Simulation summary

Calculations on trigonal La1 S3 Y1 [P3m1] (+1% uniaxial strain along [11-20]) with PBEsol (remark: without LO-TO splitting) yield a highest phonon wavenumber at q = 0 (without LO–TO splitting) of 289 1/cm. With PET-MAD-S 1.6 (machine-learned potential), we obtain for In3AlP2As2 [R3m] an average volume per atom of 26 Å^3/atom. Calculations on cubic Al1 Sn1 [Pm-3m] with PBE+D3(BJ) yield a heat of formation of 0.2 eV atom⁻¹. With LDA, we obtain for tetragonal Al1 In1 P2 [P-4m2] (+1.6% biaxial strain in the (001) plane, other dimensions held) a minimum optical phonon frequency ω_min at the Γ point (imaginary modes negative) of 103.5 1/cm. Calculations on orthorhombic Cu1 Mg2 [Fddd] (-1% uniaxial strain along [010]) with r²SCAN yield an electronic density of states near the Fermi level (within about 0.4 eV) of 0.305 states/eV per atom, a strain energy of 0.634 meV per atom and a σ (uniaxial, tension positive) of -0.965 GPa. Calculations on monoclinic Al1 Si3 Ti4 [Pm] (-2.4% biaxial strain in the (010) plane) with MACE-MPA-0 (machine-learned potential) yield an average volume per atom of 15 Å^3/atom. With PBEsol, we obtain for monoclinic Co5 Ni1 [P2/m] (+0.75% biaxial strain in the (001) plane) an average volume per atom of 10 Å^3/atom. With PBE, we obtain for monoclinic Ge1 Pt3 Si3 Ti1 [Pm] an average volume per atom of 16 Å^3/atom. Calculations on trigonal Bi1 Ga1 Ge2 Te5 [P3m1] with rev-vdW-DF2 yield a calculated density of 6.763 g/cm^3, a mean distance to the closest neighbouring atom of 2.946 Å, a length of lattice vector a of 4.229 Å, a length of lattice vector c of 16.83 Å and an average distance from the Bi site to its 6 nearest neighbors of 3.163 Å. Calculations on monoclinic C5 Ge1 Si5 Sn1 [Cm] with PBEsol (remark: doubtful: the gap is so narrow that the bands may be crossed or inverted) yield a calculated minimum vertical band gap of 0.370 eV. Calculations on triclinic Cu1 Mn1 O12 Ti2 Y4 [P-1] (-3% biaxial strain in the (001) plane) with PBE yield a magnetic moment per atom of 0.2 μB per atom. Calculations on rhombohedral Al2 As1 P1 [R3m] (+1.5% biaxial strain in the (0001) plane) with GLLB-SC yield a calculated bandgap of 2.5 eV. With MACE-MPA-0 (machine-learned potential), we obtain for trigonal Co2 Pd1 [P-3m1] (+1.5% biaxial strain in the (0001) plane) an average volume per atom of 13 Å^3/atom. Calculations on L12 Au3Li with PBEsol yield a calculated bandgap of 0.0 eV. With LDA, we obtain for rhombohedral Au1 In1 O2 [R-3m] (remark: without LO-TO splitting) a highest phonon wavenumber at q = 0 (without LO–TO splitting) of 645 1/cm. With r²SCAN, we obtain for rhombohedral Cl1 I1 Li1 Na1 [R3m] (at 1 GPa) a calculated bandgap of 4.0 eV. Experiment gives unstrained BN (hexagonal, P63/mmc) a band gap of 6.4 eV (approximate). Calculations on h-BN [P63/mmc] (+1% biaxial strain in the (0001) plane) with optB88-vdW yield a calculated bandgap of 3.6 eV. With PBE+D3(BJ), we obtain for TaW3Se5Te3 [Pm] (remark: doubtful) an electronic density of states near the Fermi level (within about 0.4 eV) of 0.293 states/eV per atom. With MACE-MPA-0 (machine-learned potential), we obtain for orthorhombic Au1 O8 S2 Y1 [Amm2] a bulk modulus K of 37 GPa. Calculations on SrAl2HfO6 [Imm2] with PBE yield an average volume per atom of 11 Å^3/atom. With PBEsol, we obtain for InGaSb2 [Ima2] an average volume per atom of 32 Å^3/atom. As measured, unstrained Cu1 O1 (C2/c) has a volume of 10.13 Å³/atom (diffraction). Calculations on tetragonal Cu1 O1 [P42/mmc] (+1% uniaxial strain along [110]) with PET-MAD-S 1.6 (machine-learned potential) yield an average volume per atom of 11 Å^3/atom. Calculations on orthorhombic Hf1 N6 Ti2 Zr3 [Amm2] (-1.5% biaxial strain in the (001) plane) with r²SCAN yield a length of lattice vector a of 4.417 Å, a unit-cell edge length b of 4.416 Å, a length of lattice vector c of 13.56 Å, a calculated density of 7.934 g/cm^3, a mean distance to the closest neighbouring atom of 2.182 Å and a smallest first-neighbour distance of nitrogen of 2.128 Å. Calculations on trigonal Al5 As3 Ga1 P3 [P3m1] with PBE0@PBE yield a calculated bandgap of 2.7 eV.